{"formula": "VSi2", "sg": "Cmcm", "xc": "DFT-PBEsol", "modulus of rigidity [GPa]": 87, "E-modulus [GPa]": 222, "experimental value": "VSi2 (P6222): shear modulus = 142 GPa, Young's modulus = 342.6 GPa (single crystal, Hill average of measured single-crystal elastic constants)"}
{"formula": "RuAs", "sg": "Pnma", "xc": "DFT-HSE06", "remark": "the magnetic order is undecided", "largest atomic magnetic moment [μ_B]": 0.35, "μ0M [T]": 0.00, "E(lowest non-FM order) − E(FM) [meV per magnetic atom]": -28}
{"formula": "Ta3Ni7Te2", "sg": "P-4m2", "xc": "DFT-r2SCAN", "D_calc [g/cm3]": 10.22, "energy relative to competing phases [meV atom⁻¹]": 100, "cohesive energy per atom [eV atom⁻¹]": 5.35, "density of states at the Fermi energy [per eV per atom]": 0.33}
{"formula": "KAg3O4", "sg": "Pm-3n", "xc": "DFT-r2SCAN", "modulus of rigidity [GPa]": 38, "E-modulus [GPa]": 104}
{"formula": "Pr2Ti3O9", "sg": "Imma", "xc": "DFT-r2SCAN", "remark": "4f moments left out", "total magnetic moment per atom [μ_B/atom]": 0.00}
{"formula": "C40 TiSi2", "sg": "P6222", "xc": "DFT-PBEsol", "V/N [Å3/atom]": 13.8, "experimental value": "TiSi2 (Fddd): volume = 14.14 Å³/atom (diffraction)"}
{"formula": "CdAlSbTe", "sg": "Pmn21", "case": "Zr-for-Al substitution (ZrAl)", "xc": "the study of a defect in HSE06 (with r2SCAN+rVV10's lattice and size correction)", "ionisation energy of the Zr donor (E_CBM − ED) from HSE06 [eV]": 0.71, "depth of the deepest CTL from the closest band edge (HSE06 hybrid functional) [eV]": 0.71}
{"formula": "Ba2CeIrO6", "sg": "Fm-3m", "xc": "r2SCAN+U", "largest atomic magnetic moment [μ_B]": 0.48, "μ0M [T]": 0.08, "magnitude of the spin polarisation of the Fermi-level density of states [%]": 100, "E(lowest non-FM order) − E(FM) [meV per magnetic atom]": 15}